Compound  Symmetry  Method  Remark  Result  lab value
Hf3ZrAl12  Amm2  r2SCAN meta-GGA  -  volumetric mass density 5.832 g/cc; average nearest-neighbor distance 2.814 angstrom; unit-cell parameter a 5.634 angstrom; lattice constant b 5.635 angstrom; lattice parameter c 17.05 angstrom; average distance from Zr to its 12 nearest neighbors 2.891 angstrom  -
NiCoO₃  R3c  DFT (PBE)  -  volumetric mass density 6.165 g/cc; average nearest-neighbor distance 1.902 angstrom; unit-cell parameter a 4.850 angstrom; lattice parameter c 13.14 angstrom; average distance from Ni to its 6 nearest neighbors 1.951 angstrom; average distance from Co to its 6 nearest neighbors 1.926 angstrom  -
Zn₂Mg₂S₃Se  Amm2  DFT (PBE)  -  volumetric mass density 3.275 g/cc; average nearest-neighbor distance 2.413 angstrom; unit-cell parameter a 3.977 angstrom; lattice constant b 7.990 angstrom; lattice parameter c 11.31 angstrom; average distance from Zn to its 4 nearest neighbors 2.407 angstrom  -
Zr₃Si₃N₈  R3̄m  DFT (PBE)  -  volumetric mass density 4.984 g/cc; average nearest-neighbor distance 1.910 angstrom; unit-cell parameter a 6.060 angstrom; lattice parameter c 14.77 angstrom; average distance from Zr to its 6 nearest neighbors 2.177 angstrom  -
Se₂S  C2  PBE+D3(BJ)  -  volumetric mass density 4.468 g/cc; average nearest-neighbor distance 2.274 angstrom; average distance from Se to its 2 nearest neighbors 2.355 angstrom; average distance from S to its 2 nearest neighbors 2.274 angstrom  -
GaSc₂In₃Cu₆O₁₂  P3̄1m  DFT (PBEsol)  -  volumetric mass density 5.793 g/cc; average nearest-neighbor distance 1.899 angstrom; unit-cell parameter a 5.578 angstrom; lattice parameter c 11.46 angstrom; average distance from Ga to its 6 nearest neighbors 2.028 angstrom; average distance from Sc to its 6 nearest neighbors 2.137 angstrom  -
AlIn2As3  Cmc21  DFT (PBEsol)  -  volumetric mass density 5.076 g/cc; average nearest-neighbor distance 2.514 angstrom; unit-cell parameter a 12.58 angstrom; lattice constant b 7.266 angstrom; lattice parameter c 6.892 angstrom; average distance from In to its 4 nearest neighbors 2.635 angstrom  -
AgReO4  I41/a  DFT (PBE)  -  volumetric mass density 6.578 g/cc; unit-cell parameter a 5.587 angstrom  density 6.933 g/cm³, a = 5.35 Å (scheelite type)
3C-silicon carbide  F4̄3m  DFT (PBEsol)  -  volumetric mass density 3.204 g/cc; average nearest-neighbor distance 1.890 angstrom; average distance from C to its 4 nearest neighbors 1.890 angstrom; average distance from Si to its 4 nearest neighbors 1.890 angstrom  density 3.2 g/cm³ (3C, 300 K)
MnZnTe₂  P312  DFT (PBE)  not the ground state  volumetric mass density 6.475 g/cc; average nearest-neighbor distance 2.875 angstrom; unit-cell parameter a 7.133 angstrom; lattice parameter c 6.556 angstrom; average distance from Zn to its 6 nearest neighbors 2.904 angstrom  -
Ga₃AlIn₄S₃Se₅  Pm  PBE+D3(BJ)  -  volumetric mass density 4.765 g/cc; average nearest-neighbor distance 2.475 angstrom; unit-cell parameter a 6.636 angstrom; lattice constant b 3.826 angstrom; lattice parameter c 16.28 angstrom; angle between the a and c axes of the conventional cell 90.22 deg  -
In₃YO₆  Pc  r2SCAN meta-GGA  -  volumetric mass density 6.899 g/cc; average nearest-neighbor distance 2.154 angstrom; unit-cell parameter a 5.559 angstrom; lattice constant b 5.700 angstrom; lattice parameter c 9.768 angstrom; angle between the a and c axes of the conventional cell 124.6 deg  -
Sn₂Cu₂AgAu₃  Pm  DFT (PBE)  -  volumetric mass density 12.10 g/cc; average nearest-neighbor distance 2.801 angstrom; unit-cell parameter a 5.348 angstrom; lattice constant b 4.609 angstrom; lattice parameter c 5.939 angstrom; angle between the a and c axes of the conventional cell 94.52 deg  -
BaCs  Pm3̄m  DFT (PBEsol)  -  volumetric mass density 2.960 g/cc; average nearest-neighbor distance 4.618 angstrom; average distance from Ba to its 8 nearest neighbors 4.618 angstrom; average distance from Cs to its 8 nearest neighbors 4.618 angstrom  -
InGaAu2S6  P1  DFT (PBEsol)  -  volumetric mass density 5.827 g/cc; average nearest-neighbor distance 2.359 angstrom; unit-cell parameter a 5.852 angstrom; lattice constant b 6.278 angstrom; lattice parameter c 6.696 angstrom; average distance from In to its 5 nearest neighbors 2.576 angstrom  -
PbCsBrCl₂  Pmn2₁  DFT (PBEsol)  -  volumetric mass density 4.808 g/cc; average nearest-neighbor distance 2.975 angstrom; unit-cell parameter a 4.454 angstrom; lattice constant b 9.322 angstrom; lattice parameter c 16.33 angstrom; avg. NN distance (Br) 3.018 angstrom  -
Zn2HfZrO6  R3  DFT (PBEsol)  -  volumetric mass density 7.158 g/cc; average nearest-neighbor distance 2.007 angstrom; average distance from Zr to its 6 nearest neighbors 2.102 angstrom; average distance from Hf to its 6 nearest neighbors 2.079 angstrom  -
Cs2Se3  Cmc21  DFT (PBE)  -  volumetric mass density 4.093 g/cc; average nearest-neighbor distance 2.890 angstrom; unit-cell parameter a 8.123 angstrom; lattice constant b 11.79 angstrom; lattice parameter c 8.519 angstrom; avg. NN distance (Se) 2.405 angstrom  a = 8.015, b = 11.406, c = 8.282 Å (diffraction, on the paper's own axes)
Co₅Ti  R32  DFT (PBE)  doubtful  volumetric mass density 8.339 g/cc; average nearest-neighbor distance 2.486 angstrom; unit-cell parameter a 4.399 angstrom; lattice parameter c 12.21 angstrom; average distance from Ti to its 12 nearest neighbors 2.530 angstrom; average distance from Co to its 12 nearest neighbors 2.523 angstrom  -
Be4Zn6SeS3Te6  Pm  DFT (PBE)  -  volumetric mass density 4.848 g/cc; average nearest-neighbor distance 2.370 angstrom; unit-cell parameter a 7.004 angstrom; lattice constant b 4.057 angstrom; lattice parameter c 16.66 angstrom; angle between the a and c axes of the conventional cell 98.00 deg  -
Ni₄PtIrCo₂Si₈  Pm  DFT (PBE)  -  volumetric mass density 7.792 g/cc; average nearest-neighbor distance 2.316 angstrom; unit-cell parameter a 5.241 angstrom; lattice constant b 3.340 angstrom; lattice parameter c 11.74 angstrom; angle between the a and c axes of the conventional cell 90.03 deg  -
RuNbBa₂O₆  Fm3̄m  DFT (PBE)  -  volumetric mass density 6.939 g/cc; average nearest-neighbor distance 2.191 angstrom; unit-cell parameter a 8.145 angstrom; average distance from Nb to its 6 nearest neighbors 2.012 angstrom; average distance from Ru to its 6 nearest neighbors 2.060 angstrom  -
AlIn₃O₆  Cm  DFT (PBEsol)  -  volumetric mass density 6.098 g/cc; average nearest-neighbor distance 1.966 angstrom; unit-cell parameter a 12.87 angstrom; lattice constant b 3.302 angstrom; lattice parameter c 6.025 angstrom; angle between the a and c axes of the conventional cell 96.26 deg  -
thallium arsenic selenide  R3m  DFT (PBE)  -  volumetric mass density 6.976 g/cc; average nearest-neighbor distance 2.756 angstrom; unit-cell parameter a 10.26 angstrom; avg. NN distance (Se) 2.429 angstrom  density 7.7 g/cm³, a = 9.8, c = 7.08 Å